Calculated properties

[r2SCAN] ScAl3N4 (space group P3m1), +1% biaxial strain in the (0001) plane, other dimensions held: avg. NN distance r_NN = 1.921 Å, shortest N nearest-neighbour distance = 1.890 Å, first-shell N bond distance (max.) = 2.175 Å
[LAK] ZrWC (space group P-62m, hexagonal) (remark: doubtful: it includes the strain energy of another functional's geometry): enthalpy of formation = 0.20 eV atom⁻¹
[PBEsol] KNa3Pt2H4 (space group P-4m2, tetragonal) (remark: without LO-TO splitting): maximum zone-center phonon frequency (no LO-TO splitting) = 2016 cm⁻¹
[LDA] NaBa4B3N6 (space group Im-3m, cubic): computed minimum direct band gap = 2.418 eV
[HSE06] Ag2GeTe2S (space group Cmc21, orthorhombic), at 2 GPa: computed E_gap = 0.78 eV
[LDA] LiLa2AuO2Te2 (space group P-4m2, tetragonal): enthalpy of formation = -2.25 eV atom⁻¹
[HSE06] K3MgCoBiO6 (space group C2, monoclinic): unit-cell parameter a = 5.572 Å, b = 9.666 Å, cell parameter along the c axis = 6.342 Å, D_calc = 5.137 g cm⁻³, avg. NN distance r_NN = 2.267 Å, β angle of the conventional unit cell = 106.9 deg
[SevenNet-l3i5 (machine-learned potential)] PbSc2RuO6 (space group R3, rhombohedral), +1% biaxial strain in the (0001) plane (remark: without LO-TO splitting): maximum zone-center phonon frequency (no LO-TO splitting) = 570 cm⁻¹
[GFN1-xTB (tight binding)] SiC (space group Cmmm, orthorhombic), at 3 GPa: cell volume per atom = 14.9 A^3/atom; vs lab value: SiC (R3m) at ambient pressure: volume 10.33 Å³/atom (diffraction)
[PET-OMAD-S (machine-learned potential)] SrMg2BiSb (space group Cmcm, orthorhombic): cell volume per atom = 29.3 A^3/atom
[r2SCAN] Hg2Zn2Se3Te (space group Cm), -1.2% biaxial strain in the (001) plane: lowest optical phonon frequency at Γ (imaginary shown as negative) = 17.71 cm⁻¹
[PBEsol] Mg2Ta2O7 (space group C2/m, monoclinic): enthalpy of formation = -2.83 eV atom⁻¹
[r2SCAN+rVV10] PtGe2 (space group Pnnm, orthorhombic): cell volume per atom = 17.5 A^3/atom; vs lab value: volume 17.39 Å³/atom (diffraction)
[r2SCAN] La2LuAlO6 (space group R-3, rhombohedral) (remark: doubtful: two programs disagree under PBEsol): effective mass of electrons = 3.43 m0
[PET-OMat-S (machine-learned potential)] TiCrRu4Ir2 (space group Cmmm, orthorhombic): Hill shear modulus = 142.2 GPa, Young's modulus E in the Hill approximation = 360.3 GPa, maximum phonon frequency at Γ (simulation cell) = 228.9 cm⁻¹, TiCrIr6–TiCrRu6 mixing energy (P4/mmm endmembers as reference) = -30.60 meV/atom, VRH Poisson's ratio = 0.267, longitudinal wave speed c_L in a polycrystal = 5.813 km/s
[PBEsol+D3(BJ)] BeCu2Cl4 (space group I-42m, tetragonal): m_h* (harmonic average over directions) = 2.252 m0
[r2SCAN] Mo2Si3C5 (space group R3m, rhombohedral): enthalpy of formation = 0.02 eV atom⁻¹
[HSE06+D3(BJ)] TiS2 (space group R3m): cell volume per atom = 18.1 A^3/atom; vs lab value: TiS2 (C2/m): volume 39.12 Å³/atom (diffraction)
[HSE06] Ta3Al5 (space group Fmm2, orthorhombic): computed E_gap = 0.00 eV
[PBEsol] MoTaNb2C2 (space group P3m1, trigonal): cell volume per atom = 13.4 A^3/atom
[PBEsol] Ga9NAs8 (space group P31m, trigonal), +2.4% biaxial strain in the (10-10) plane, other dimensions held (remark: doubtful: differences from other cells or methods may come from unequal k-meshes, smearings or other settings): lowest optical phonon frequency at Γ (imaginary shown as negative) = 55.63 cm⁻¹
[SCAN] SnGeP2 (space group I-42d) (remark: doubtful: it includes the strain energy of another functional's geometry): enthalpy of formation = 0.21 eV atom⁻¹
[r2SCAN] CaLaIn4 (space group Imm2): unit-cell parameter a = 4.811 Å, b = 7.657 Å, cell parameter along the c axis = 9.096 Å, D_calc = 6.326 g cm⁻³, avg. NN distance r_NN = 3.085 Å
[HISS] Pb2Si2CGe3 (space group Cm, monoclinic): computed E_gap = 0.00 eV
[optB88-vdW] Ag2AsPN4 (space group I-4, tetragonal): effective mass of electrons = 0.27 m0
[PBEsol+D3(BJ)] SrCO3 (space group R3m, rhombohedral): m_h* (harmonic average over directions) = 1.661 m0, Hill shear modulus = 33.60 GPa, Young's modulus E in the Hill approximation = 84.85 GPa, C11 = 181.0 GPa, C12 = 56.80 GPa; vs lab value: SrCO3 (strontianite (aragonite type), Pnma): shear modulus 32 GPa (single crystal, 298 K, aggregate from single-crystal stiffnesses, Brillouin spectroscopy)
[HSE06] L12 CoPt3, -3% biaxial strain in the (001) plane: computed E_gap = 0.00 eV
[MS1] Cd4SnSe5 (space group I4/mmm, tetragonal), -1% uniaxial strain along [110]: DOS near E_F (about ±0.2 eV) = 0.161 states/eV per atom
[PET-OMAD-S (machine-learned potential)] Al5As4Sb (space group I-4m2, tetragonal) (remark: without LO-TO splitting): maximum zone-center phonon frequency (no LO-TO splitting) = 374 cm⁻¹
[PBEsol] KAgPtF6 (space group P312, trigonal), on the lattice of RbAgPtF6 (remark: without LO-TO splitting): maximum zone-center phonon frequency (no LO-TO splitting) = 557 cm⁻¹
[PBEsol] HfTi5Mo2Ga4 (space group C2/m, monoclinic), +2.4% biaxial strain in the (001) plane: cell volume per atom = 16.2 A^3/atom
[HSE06] beta-Sn, -0.5% uniaxial strain along [001] (remark: without LO-TO splitting): maximum zone-center phonon frequency (no LO-TO splitting) = 127 cm⁻¹; vs lab value: Sn (β-Sn, I41/amd): highest zone-centre phonon 126.6 cm⁻¹ (Γ5 mode, zero-pressure value of fit to pressure data, Raman spectroscopy)